SrCo2Al9 (P6/mmm): theory against experiment

### Density
| source | value | notes |
|---|---|---|
| r2SCAN meta-GGA | 3.58 g/cm³ | calculated |
| expt. | 3.49 g/cm³ | single crystal, measured density |

### Band gap
| source | value | notes |
|---|---|---|
| TPSS | 0.00 eV | calculated |
| DFT-LDA | 0.00 eV | calculated |
| HSE06 hybrid DFT | 0.00 eV | calculated |
| r2SCAN meta-GGA | 0.00 eV | calculated |
| DFT (PBEsol) | 0.00 eV | calculated |
| r²SCAN+rVV10 | 0.00 eV | calculated |
| BEEF-vdW | 0.00 eV | calculated |
| PBEsol+SOC | 0.00 eV | calculated |
| WC | 0.00 eV | calculated |
| TM | 0.00 eV | calculated |
| PBEsol+DMFT | 0.00 eV | calculated |
| rMS-RPBEl | 0.00 eV | calculated |
| expt. | 0 eV | a metal, no gap |

### Lattice constant c
| source | value | notes |
|---|---|---|
| r2SCAN meta-GGA | 3.896 Å | calculated |
| DFT (PBE) | 3.911 Å | calculated |
| expt. | 3.96 Å | single crystal, X-ray diffraction |
| expt. | 3.916 Å | powder XRD |

### Lattice constant a
| source | value | notes |
|---|---|---|
| DFT (PBE) | 7.905 Å | calculated |
| r2SCAN meta-GGA | 7.845 Å | calculated |
| expt. | 7.899 Å | powder XRD |
| expt. | 7.91 Å | single crystal, X-ray diffraction |

### Debye temperature
| source | value | notes |
|---|---|---|
| r2SCAN meta-GGA | 551 K | calculated |
| DFT (PBEsol) | 530.1 K | calculated |
| expt. | 436 K | calorimetric, relaxation calorimetry |